{"formula": "SiC", "sg": "P3m1", "case": "+0.75% shear strain between [11-20] and [0001]", "xc": "LDA (VWN)", "calculated lowest direct bandgap [eV]": 2.799, "measured": "unstrained SiC (cubic, F-43m): smallest direct gap = 6.0 eV (300 K)"}
{"formula": "Cu₂ZnGeSTe₃", "sg": "Cm, No. 8", "case": "ε_biax = +2.4% in the (001) plane", "xc": "HSE06", "remark": "doubtful", "calculated lowest direct bandgap [eV]": 0.595}
{"formula": "Bi₂TeO₆", "sg": "Aea2, No. 41", "case": "ε_biax = +0.75% in the (001) plane", "xc": "BEEF-vdW", "calculated lowest direct bandgap [eV]": 1.560}
{"formula": "BaIn₂SnO₆", "sg": "R-3, No. 148", "xc": "HSE06", "calculated lowest direct bandgap [eV]": 4.003}
{"formula": "Cd₅Hg₂S₇", "sg": "R3m, No. 160", "xc": "HSE06", "calculated lowest direct bandgap [eV]": 1.368}
{"formula": "zinc(II) sulfide", "sg": "P3m1, No. 156", "case": "ε_biax = +2% in the (10-10) plane", "xc": "r2SCAN", "calculated lowest direct bandgap [eV]": 2.495, "measured": "unstrained ZnS (β, F-43m): band gap = 3.6 eV (0 K)"}
{"formula": "magnesium thioindate", "sg": "P6₃mc, No. 186", "case": "+0.5% uniaxial strain parallel to [1-100]", "xc": "HSE06@PBE", "calculated lowest direct bandgap [eV]": 1.547}
{"formula": "Li2Ta2SeTe3", "sg": "P3m1", "case": "at 1 GPa", "xc": "TASK", "calculated lowest direct bandgap [eV]": 0.942}
{"formula": "ScBi₂O₄Cl", "sg": "P4/mmm, No. 123", "xc": "HSE06", "calculated lowest direct bandgap [eV]": 2.951, "hole effective mass m_h* harmonically averaged over directions [m₀]": 0.803}
{"formula": "CsTlIn₂ICl₃", "sg": "Pm, No. 6", "xc": "HSE12", "calculated lowest direct bandgap [eV]": 3.211}
{"formula": "Zn₅HgSe₃Te₃", "sg": "P3m1, No. 156", "xc": "N12", "calculated lowest direct bandgap [eV]": 0.311}
{"formula": "CuInSi₂O₆", "sg": "R3, No. 146", "xc": "HSE06", "calculated lowest direct bandgap [eV]": 2.350}
{"formula": "CsKIn₂F₆", "sg": "R3, No. 146", "xc": "HSE06", "calculated lowest direct bandgap [eV]": 4.373}
{"formula": "Pb2CdS2Se", "sg": "Imm2", "case": "+1.5% shear strain between [001] and [100]", "xc": "r2SCAN", "calculated lowest direct bandgap [eV]": 1.431}
{"formula": "CaTiGe₂O₇", "sg": "C2, No. 5", "case": "ε_biax = +1% in the (001) plane", "xc": "HSE06", "calculated lowest direct bandgap [eV]": 4.964, "strain energy [meV per atom]": 1.433, "mean in-plane stress (negative in compression) [GPa]": 1.972}
{"formula": "Sc₄Se₃Te₃", "sg": "R-3m, No. 166", "case": "ε_biax = +1.5% in the (0001) plane", "xc": "HSE06+D3", "calculated lowest direct bandgap [eV]": 2.057, "strain energy [meV per atom]": 3.709, "mean in-plane stress (negative in compression) [GPa]": 1.478}
{"formula": "Si₃GeS₈", "sg": "I-42m, No. 121", "xc": "HSE06+D3(BJ)", "calculated lowest direct bandgap [eV]": 2.637}
{"formula": "Ag₃InAl₂Se₆", "sg": "I-4, No. 82", "case": "at 4 GPa", "xc": "HSE06", "calculated lowest direct bandgap [eV]": 1.954}
{"formula": "Pb3Sn2SeTe4", "sg": "Imm2", "xc": "mTASK", "calculated lowest direct bandgap [eV]": 0.990}
{"formula": "HfZrPdS₆", "sg": "P1, No. 1", "xc": "HSEsol", "calculated lowest direct bandgap [eV]": 1.648}
{"formula": "Ba₂Mg₂PBiO", "sg": "Cm, No. 8", "xc": "r²SCAN0", "calculated lowest direct bandgap [eV]": 2.217}
{"formula": "chalcopyrite copper thiogallate", "case": "ε_biax = -3.6% in the (110) plane", "xc": "HSE06", "calculated lowest direct bandgap [eV]": 2.374, "measured": "unstrained CuGaS2 (I-42d): band gap = 2.43 eV"}
{"formula": "La2PdZnO6", "sg": "R-3", "xc": "HSE06", "calculated lowest direct bandgap [eV]": 3.151, "hole effective mass m_h* harmonically averaged over directions [m₀]": 2.559}
{"formula": "MgZnTe2", "sg": "Pmn21", "xc": "HSE06", "calculated lowest direct bandgap [eV]": 2.602}
{"formula": "Ba₃SrTa₂O₉", "sg": "P6₃/m, No. 176", "case": "+2.4% biaxial strain parallel to (0001), zero out-of-plane strain", "xc": "HSE06", "calculated lowest direct bandgap [eV]": 5.654, "strain energy [meV per atom]": 13.19, "mean in-plane stress (negative in compression) [GPa]": 5.244}
{"formula": "C₂₂H₁₂N₂O₂S", "sg": "P-1, No. 2", "case": "at 1.5 GPa", "xc": "SCC-DFTB+LJ (tight binding)", "calculated lowest direct bandgap [eV]": 1.489}
{"formula": "diarsenic trioxide", "sg": "P6₃mc, No. 186", "xc": "vdW-DF-cx", "calculated lowest direct bandgap [eV]": 2.029, "measured": "As2O3 (monoclinic, P21/c): band gap = 4.0 eV"}
{"formula": "Sr₄ZnCdO₆", "sg": "C2/m, No. 12", "case": "at 4 GPa", "xc": "PBEsol", "calculated lowest direct bandgap [eV]": 0.907}
{"formula": "GeSn₂Zn₃O₆", "sg": "P4mm, No. 99", "case": "at 2 GPa", "xc": "DD-r²SCANH", "calculated lowest direct bandgap [eV]": 3.009}
{"formula": "WO3", "sg": "Pm-3m", "xc": "HSE06@PBE", "calculated lowest direct bandgap [eV]": 3.205, "measured": "WO3 (P21/c): smallest direct gap = 3.5 eV (direct optical gap, photoelectrochemical)"}
{"formula": "hexagonal Li3Sb", "sg": "P63/mmc", "case": "+2.4% biaxial strain in the (0001) plane", "xc": "PBEsol", "calculated lowest direct bandgap [eV]": 1.789, "measured": "Li3Sb (Fm-3m): smallest direct gap = 3.1 eV (film, optical)"}
{"formula": "carbon dioxide", "sg": "P4₂/mnm, No. 136", "case": "at 2 GPa", "xc": "DD-r²SCANH", "calculated lowest direct bandgap [eV]": 12.30}